[PBE] InGaAl2N4 in Pm, Ge substituting for Ga, 1 in 4: computed max. energy gap near E_F = 1.566 eV, computed highest occupied to lowest unoccupied eigenvalue gap = 0.000 eV
[PBEsol] Hf₄ZrC₅ in C2/m, (110) surface, 12.3 Å slab: work function = 3.7 eV
[PBE] TiGeSi in F222, (110) surface, 6.4 Å slab: work function = 4.6 eV
[LDA] Co₃PdSi₄ in R3 (remark: doubtful: it includes the strain energy of another functional's geometry): E_form = -0.6 eV atom⁻¹
[PBEsol] LaPt₃Si in Pmm2 (remark: doubtful: it relaxed to a cell whose proportions differ from the given one's by over 8%): electronic density of states near the Fermi level (within about 0.4 eV) = 0.489 states/eV per atom
[LDA] Nb₃In in Pm3̄n: average volume per atom = 18 Å³/atom; vs experiment: volume 18.64 Å³/atom (diffraction)
[r2SCAN] wurtzite InP in P63mc, (11-20) surface, 6.3 Å film: surface energy = 0.7 J m⁻²; vs experiment: InP (F-43m): surface energy 0.86 J/m² (single crystal, (110) face, indentation bend fracture)
[PBE+D3(BJ)] InGa3S4 in P3m1, Cl substituting for S (site 1 of 4), 1 in 16: a-axis lattice constant = 3.634 angstrom, unit-cell edge length c = 15.85 angstrom, average distance from the impurity site to the 3 nearest atoms = 2.741 angstrom, change in cell volume per atom = 0.804 %
[HSE06@PBE] BiSbSe₂Te in R3m, ultrathin sheet, 3-layer: computed energy band gap = 0.8 eV; vs experiment: bulk BiSbSe2Te (alloy, R-3m): band gap 0.26 eV (5 K, onset of infrared transmittance)
[PBEsol] WMoP₃As in Cm, neutral P vacancy (next to 1 P), periodic cell with 36 atoms: largest host-atom relaxation distance = 0.246 angstrom
[PET-OMat-S (machine-learned potential)] NbS in P6̄m2: average volume per atom = 16 Å³/atom; vs experiment: volume 15.55 Å³/atom (diffraction)
[PBEsol] CuRh₂S₄ in I4₁/amd, neutral native S interstitial, periodic cell with 28 atoms: largest host-atom relaxation distance = 0.897 angstrom
[r2SCAN] MgZn2O3 in P3m1: a-axis lattice constant = 3.255 angstrom, unit-cell edge length c = 15.51 angstrom
[PBE] La₂SSe₂ in P6̄m2, (112̄0) surface, 7.0 Å slab: computed energy band gap = 0.8 eV
[PBE] In₃Al₂P₄As in Cm, Pb-on-In substitution (site 2 of 3), sublattice concentration 1/9 (remark: doubtful): total spin magnetic moment of the cell = 0.290 μ_B, largest atomic spin magnetic moment = 0.032 μ_B
[r2SCAN] D024 HfPt₃ in P6₃/mmc, Nb-on-Hf substitution (site 1 of 2), sublattice concentration 1/8: electronic density of states near the Fermi level (within about 0.4 eV) = 0.247 states/eV per atom
[r2SCAN+D3(BJ)] zincblende HgS, neutral Hg vacancy, Hg-rich limit, 32-atom supercell (remark: doubtful: it includes the strain energy of another functional's geometry): formation energy E_f = 2.2 eV
[GW (G0W0@PBE)] rhombohedral LiNbO₃ in R3c: computed energy band gap = 5.0 eV; vs experiment: band gap 4.0 eV (approximate)
[PBEsol] Hf3W3Al2C4 in P3m1, Zr substituting for Hf (site 2 of 3), 1 in 12 (remark: doubtful: the cells may differ in a second way, such as a distortion that only some of them made, so their differences needn't come from the stated change): electronic density of states near the Fermi level (within about 0.4 eV) = 0.369 states/eV per atom
[PBEsol] SnGe9 in Cm, neutral Ge vacancy (site 6 of 9), 30-atom cell, Sn-rich (remark: doubtful): formation energy E_f = 2.2 eV
[revPBE+D3(BJ)] ZnTe, film with its surfaces parallel to the (110) planes, slab thickness of about 9 Å: computed energy band gap = 1.8 eV
[r2SCAN] HfZrO₄ in Pmmn, (010) surface, 7.2 Å slab: EA = 2.2 eV
[PBE] Li₂AgSn in F4̄3m, neutral Ag vacancy, periodic cell with 32 atoms: electronic density of states near the Fermi level (within about 0.4 eV) = 0.296 states/eV per atom
[HSEsol] CaCdI4 in P2/m, sheet, 4 layers: computed minimum vertical band gap = 3.402 eV